| Formula | Symmetry | System | Method | Remark | Highest zone-center phonon [cm⁻¹] | experimental value |
|---|---|---|---|---|---|---|
| RbLiHgTe (rubidium lithium mercury telluride) | F-43m, cubic | - | PET-OMat-S (machine-learned potential) | without LO-TO splitting | 109 | - |
| YScCS | P-6m2, hexagonal | - | HISS | without LO-TO splitting | 622 | - |
| barium aluminum tantalate | Fm-3m, cubic | at 2 GPa | DFT (PBEsol) | without LO-TO splitting | 794 | - |
| TaRu5Si4 (tantalum ruthenium silicide) | P4/mmm, tetragonal | - | GAM | without LO-TO splitting | 479 | - |
| ordered Ta0.25Nb0.75 | P4/nmm, tetragonal | - | DFT (PBEsol) | without LO-TO splitting | 218 | - |
| MgCdZnTe3 (magnesium cadmium zinc telluride) | P1, triclinic | - | DFT (r2SCAN) | without LO-TO splitting | 258 | - |
| CaNi2GaSi (calcium nickel gallium silicide) | I4mm, tetragonal | - | hybrid DFT (HSE06) | without LO-TO splitting | 366 | - |
| Sc2TlO4F | C2/m, monoclinic | - | DFT (r2SCAN) | without LO-TO splitting | 600 | - |
| RuRh2 intermetallic | Immm, orthorhombic | - | MACE-MPA-0 (machine-learned potential) | without LO-TO splitting | 179 | - |
| Zn4Ag3 | I4/mmm | - | DFT (r2SCAN) | without LO-TO splitting | 177 | - |
| TiAgZnGa intermetallic | Pmmm, orthorhombic | - | DFT (PBEsol) | without LO-TO splitting | 264 | - |
| Sc3As2Bi | P-3m1, trigonal | - | DFT (r2SCAN) | without LO-TO splitting | 269 | - |
| AgZn2I5 (silver zinc iodide) | P1, triclinic | at 1.5 GPa | DFT (PBEsol) | without LO-TO splitting | 208 | - |
| SrGa2H6 (strontium gallium hydride) | R3m, rhombohedral | on the lattice of RaGa2H6 | HSE06+D3(BJ) | without LO-TO splitting | 1830 | - |
| BeOsGe (beryllium osmium germanide) | I4mm, tetragonal | - | DFT (PBEsol) | without LO-TO splitting | 484 | - |
| RuNi2Si3 (ruthenium nickel silicide) | P4/mmm, tetragonal | - | DFT (PBEsol) | without LO-TO splitting | 416 | - |
| Fe2Pd3Au intermetallic | P4/mmm, tetragonal | - | hybrid DFT (HSE06) | without LO-TO splitting | 239 | - |
| In3As2P | I-4m2, tetragonal | - | DFT (PBEsol) | without LO-TO splitting | 297 | - |
| Ru2NiAl3 intermetallic | Cmmm, orthorhombic | - | DFT (PBEsol) | without LO-TO splitting | 403 | - |
| RuNi | R-3m | - | DFT (r2SCAN) | without LO-TO splitting | 238 | - |
| Pb2SiS4 | Ama2 | - | hybrid DFT (HSE06) | without LO-TO splitting | 524 | - |
| Ru3PdAl4 intermetallic | Pmmm, orthorhombic | - | PET-MAD-S 1.6 (machine-learned potential) | without LO-TO splitting | 363 | - |
| K2CdCl2Br2 | I4/mmm | on the lattice of Rb2CdCl2Br2 | DFT (r2SCAN) | without LO-TO splitting | 241 | - |
| vanadium pentoxide | P-1, triclinic | -2% uniaxial strain along [100] | HSE06+D3(BJ) | without LO-TO splitting | 1092 | unstrained V2O5 (layered V2O5 (PDF 41-1426), Pmmn): highest zone-centre phonon = 996 cm⁻¹ (powder, operando Raman spectroscopy) |
| ordered Cd0.6Zn0.4S | R3m, rhombohedral | - | DFT (r2SCAN) | without LO-TO splitting | 335 | - |
| Sr2Pt2GaGe (strontium platinum gallium germanide) | P4mm, tetragonal | - | optB88-vdW | without LO-TO splitting | 168 | - |
| B2NAs | P-4m2, tetragonal | -1.6% uniaxial strain along [001] | DFT (r2SCAN) | without LO-TO splitting | 867 | - |
| Ba3Sb2O8 | R-3m, rhombohedral | +2.4% biaxial strain in the (0001) plane | hybrid DFT (HSE06) | without LO-TO splitting | 794 | - |
| BaPdGe3 (barium palladium germanide) | I4mm, tetragonal | -2% uniaxial strain along [110] | DFT (PBEsol) | without LO-TO splitting | 209 | - |
| MnP-type tungsten phosphide | Pnma, orthorhombic | +1% biaxial strain in the (010) plane | PET-OMat-S (machine-learned potential) | without LO-TO splitting | 397 | - |
| Mg3Y6Al2In intermetallic | Immm, orthorhombic | +3% shear strain between [010] and [001] | DFT (r2SCAN) | without LO-TO splitting | 253 | - |
| SrRh2B2N | I4/mmm, tetragonal | - | SevenNet-0 (machine-learned potential) | without LO-TO splitting | 786 | - |